{"formula": "Ta2WTiC4 (tantalum tungsten titanium carbide)", "sg": "Cmmm, orthorhombic", "xc": "PBEsol", "near-Fermi-level density of states (DOS, window half-width ≈ 0.4 eV) [states/eV per atom]": 0.330}
{"formula": "Co2FeSi", "sg": "Fm-3m", "xc": "LDA", "near-Fermi-level density of states (DOS, window half-width ≈ 0.4 eV) [states/eV per atom]": 1.220, "electron spin polarization in an energy window around EF [%]": -65.81, "highest spin moment of any atom [μ_B]": 2.554, "experiment": "ordered moment = 2.6 μB (L2_1 full Heusler, for Fe, 300 K, XMCD at L2)"}
{"formula": "Y3PtGa3 intermetallic", "sg": "P-1, triclinic", "case": "V_{Ga}^{0} center (next to 1 Ga and 1 Pt), 28-atom cell", "xc": "r2SCAN", "near-Fermi-level density of states (DOS, window half-width ≈ 0.4 eV) [states/eV per atom]": 0.641}
{"formula": "TaAu4 intermetallic", "sg": "I4/mmm, tetragonal", "xc": "vdW-DF-C09", "near-Fermi-level density of states (DOS, window half-width ≈ 0.4 eV) [states/eV per atom]": 0.461}
{"formula": "VB3 (vanadium boride)", "sg": "C2/m, monoclinic", "case": "Vac_{V}^{0} center, 24-atom cell", "xc": "HSE06", "near-Fermi-level density of states (DOS, window half-width ≈ 0.4 eV) [states/eV per atom]": 0.177}
{"formula": "ScNiAl", "sg": "P31m", "case": "neutral Sc vacancy, 27-atom cell", "xc": "HSE06", "near-Fermi-level density of states (DOS, window half-width ≈ 0.4 eV) [states/eV per atom]": 0.505}
{"formula": "TaTi5In2 intermetallic", "sg": "I4/mmm, tetragonal", "xc": "HISS", "near-Fermi-level density of states (DOS, window half-width ≈ 0.4 eV) [states/eV per atom]": 0.654, "enthalpy of mixing ΔH_mix from the P4/mmm end members Ti3In and Ta3In [meV atom⁻¹]": -30.39}
{"formula": "ScHfIr2 intermetallic", "sg": "P4/mmm, tetragonal", "case": "Ta_{Sc} center, 1 in 8", "xc": "r2SCAN-L", "remark": "doubtful", "near-Fermi-level density of states (DOS, window half-width ≈ 0.4 eV) [states/eV per atom]": 0.663}
{"formula": "Y2IrPt3Al4 intermetallic", "sg": "P-4m2, tetragonal", "case": "In_{Al} center (site 1 of 3), 1 in 16", "xc": "HSE12", "near-Fermi-level density of states (DOS, window half-width ≈ 0.4 eV) [states/eV per atom]": 0.409}
{"formula": "ZrIrIn5", "sg": "P4/mmm", "case": "neutral Zr vacancy, 28-atom cell", "xc": "r2SCAN+SOC", "near-Fermi-level density of states (DOS, window half-width ≈ 0.4 eV) [states/eV per atom]": 0.339}
{"formula": "Hf4Zr3C7 (hafnium zirconium carbide)", "sg": "R3m, rhombohedral", "case": "V_{Hf}^{0} center (site 2 of 4), 42-atom cell", "xc": "WC", "near-Fermi-level density of states (DOS, window half-width ≈ 0.4 eV) [states/eV per atom]": 0.270}
{"formula": "Ti3In intermetallic", "sg": "Pm-3n, cubic", "case": "Ti_{In}^{0} center, 32-atom cell", "xc": "HSE03", "near-Fermi-level density of states (DOS, window half-width ≈ 0.4 eV) [states/eV per atom]": 0.997}